Computed values

Al<sub>2</sub>SnTe<sub>4</sub> (space group I4) / DFT (r2SCAN) / net magnetic moment μ: 0.0 Bohr magnetons per atom
LiAg<sub>2</sub>Ge (space group Fm-3m) / DFT (PBEsol) / net magnetic moment μ: 0.0 Bohr magnetons per atom
cubic indium germanate / hybrid DFT (HSE06) / net magnetic moment μ: 0.0 Bohr magnetons per atom
Ba<sub>3</sub>Pd<sub>2</sub>Cu<sub>2</sub> (space group R-3m) / r2SCAN+rVV10 / net magnetic moment μ: 0.0 Bohr magnetons per atom
Ba<sub>6</sub>Sr<sub>3</sub>CaGe<sub>4</sub>N<sub>12</sub> (space group P1) / hybrid DFT (HSE06) / net magnetic moment μ: 0.0 Bohr magnetons per atom
Ra<sub>2</sub>U<sub>2</sub>O<sub>7</sub> (space group Fd-3m) / r2SCAN+U / net magnetic moment μ: 0.0 Bohr magnetons per atom
LuHfRhIr (space group F-43m) / DFT (LDA) / net magnetic moment μ: 0.0 Bohr magnetons per atom
Ba<sub>2</sub>Pr<sub>3</sub>As<sub>4</sub>Br (space group R-3m) / r2SCAN+rVV10 (remark: 4f moments left out) / net magnetic moment μ: 0.0 Bohr magnetons per atom
AuAlTe<sub>2</sub> (space group Pna2<sub>1</sub>) / hybrid DFT (HSE06) / net magnetic moment μ: 0.0 Bohr magnetons per atom
Ru3Ge4As3 (space group Im-3m) / DFT (r2SCAN) / net magnetic moment μ: 0.0 Bohr magnetons per atom
calcite-type iron borate / r2SCAN+U / net magnetic moment μ: 0.0 Bohr magnetons per atom
CoBe2Si3 (space group I4cm) / DFT (r2SCAN) / net magnetic moment μ: 0.0 Bohr magnetons per atom
FeNi<sub>2</sub> (space group Pnma) / DFT (r2SCAN) / net magnetic moment μ: 1.5 Bohr magnetons per atom [experimental value: FeNi2 (alloy, Fm-3m): saturation moment per atom = 1.444 μB (2 K, SQUID)]
GeMoN<sub>4</sub> (space group R3m) / DFT (r2SCAN) / net magnetic moment μ: 0.0 Bohr magnetons per atom
BaLaSe<sub>2</sub> (space group R-3m) / DFT (PBEsol) / net magnetic moment μ: 0.0 Bohr magnetons per atom
Cr<sub>16</sub>O<sub>25</sub> (space group P-3) / r2SCAN+U / net magnetic moment μ: 0.0 Bohr magnetons per atom